| Crystal | Symmetry | Case | Method | Remark | Result | measured |
|---|---|---|---|---|---|---|
| Ta$_2$Hf$_2$CN | Cmmm, #65 | - | PET-OMAD-S (machine-learned potential) | - | E$_{form}$ -0.90 eV atom⁻¹ | - |
| InSc$_3$N$_4$ | Pm$\bar{3}$m, #221 | under 5 GPa pressure | HSE12s | - | calculated band-gap energy 1.49 eV | - |
| MoKCs$_2$Br$_6$ | Fm$\bar{3}$m, #225 | using the Cs$_2$KMoCl$_6$ cell parameters | DD-r²SCANH | - | calculated band-gap energy 4.82 eV | - |
| Sr$_3$S$_2$Te | P$\bar{3}$m1, #164 | - | r²SCAN | - | lowest zone-centre optic mode frequency (negative when imaginary) 76.22 cm⁻¹; average κ$_L$ at room temperature 4.084 W/mK; in-plane (⊥ c) lattice thermal conductivity at room temperature 3.991 W/mK; phonon thermal conductivity along the c-axis at room temperature 4.271 W/mK; mean κ$_{lat}$ of the monoisotopic crystal at room temperature 4.132 W/mK | - |
| CsNaMg2As2 | P4mm | - | LDA | doubtful | ε$_s$ 13.9 | - |
| Al2SnO5 | Cmcm | - | PBEsol | without LO-TO splitting | ω$_{max}$(Γ) 850 cm⁻¹ | - |
| ReV | Pm$\bar{3}$m, #221 | - | PBEsol+DMFT | - | largest screened d-shell local moment in the paramagnetic phase 0.075 Bohr magnetons; maximum equal-time d-shell moment 1.755 Bohr magnetons; quasiparticle mass renormalization 1.084 | - |
| h-BN | - | uniaxial strain ε = +1% along [11$\bar{2}$0] | rev-vdW-DF2 | - | E$_{strain}$ 2.241 meV per atom; σ$_{uniaxial}$ (tensile > 0) 8.242 GPa | - |
| TiLi$_2$Cl$_6$ | R$\bar{3}$, #148 | - | r²SCAN+D3(BJ) | - | V/N 20.9 A^3/atom | - |
| La$_2$Se$_3$ | C2/c, #15 | - | HSE06 | - | calculated lowest direct bandgap 2.564 eV | La2Se3 (I-43d): band gap = 2.3 eV |
| half-Heusler RhScTe | - | biaxially strained by +2.25% in the (001) plane | mBJ | - | calculated band-gap energy 0.78 eV | - |
| Cu$_2$MgGeTe$_4$ | I$\bar{4}$2m, #121 | under 8 GPa pressure | HISS | - | V/N 25.2 A^3/atom | - |
| InGa$_2$Zr | P4/mmm, #123 | - | PET-MAD-S 1.6 (machine-learned potential) | - | V/N 18.9 A^3/atom | - |
| wurtzite BeTe | - | biaxially strained by +1.5% in the (11$\bar{2}$0) plane | WC | - | V/N 22.7 A^3/atom | - |
| InScN$_2$ | R$\bar{3}$m, #166 | - | PBEsol | - | lowest zone-centre optic mode frequency (negative when imaginary) 103.6 cm⁻¹; average ε$_∞$ 9.895; direction-averaged CLTE at room temperature 9.055 ×10⁻⁶ K⁻¹; in-plane (⊥ c) coefficient of linear thermal expansion at room temperature 9.050 ×10⁻⁶ K⁻¹; linear thermal expansivity along c at room temperature 9.064 ×10⁻⁶ K⁻¹; macroscopic Grüneisen parameter at room temperature 1.899 | - |
| CdBa$_2$TeO$_6$ | R$\bar{3}$, #148 | - | r²SCAN+D3(BJ)-ATM | - | calculated lowest direct bandgap 1.991 eV | CdBa2TeO6 (I4/m): band gap = 3.3 eV (powder, diffuse reflectance) |